Calculated properties

Formula	Symmetry	System	Theory	Electron affinity (EA) [eV]	experiment
InP (indium monophosphide)	-	(110) slab, film thickness 8.4 Å	optB86b-vdW	4.21	electron affinity = 4.4 eV ((110) face, derived from the photoelectric threshold)
Ca1 Mg2 Sb2	P-3m1	(10-11) slab, film thickness 10.6 Å	DFT (PBE)	3.85	-
MgO (magnesium monoxide)	-	(001) slab, film thickness 6.4 Å	HSE06 hybrid DFT	1.54	MgO (Fm-3m): electron affinity = 0.85 eV
MgCd3S4	P21/m	(010) surface, 3.8 Å film	DFT (PBEsol)	4.25	-
Hg6 Se1 Te5	Cm	(010) slab, film thickness 20.5 Å	DFT (PBEsol)	4.82	-
silver monoiodide-IV	-	atomically thin sheet, thickness 1 layer	r²SCAN+rVV10	3.51	-
Al4 Ga1 Sb5	Imm2	(100) slab, film thickness 6.5 Å	HSE06 hybrid DFT	4.68	-
zinc-blende BeS	F-43m	(110) surface, 20.7 Å film	SCAN	3.40	-
InGaSb2	P3m1	(11-20) surface, 6.7 Å film	HSEsol	4.35	-
CdI2-type platinic oxide	-	atomically thin sheet, thickness of 4 layers	r²SCAN+D3(BJ)	5.57	-
C1 Ge4 Si5	Imm2	(100) slab, film thickness 3.7 Å	r2SCAN meta-GGA	4.41	-
VOCl (vanadium oxymonochloride)	Pmmn	atomically thin sheet, thickness 1 layer	LDA+U	5.10	-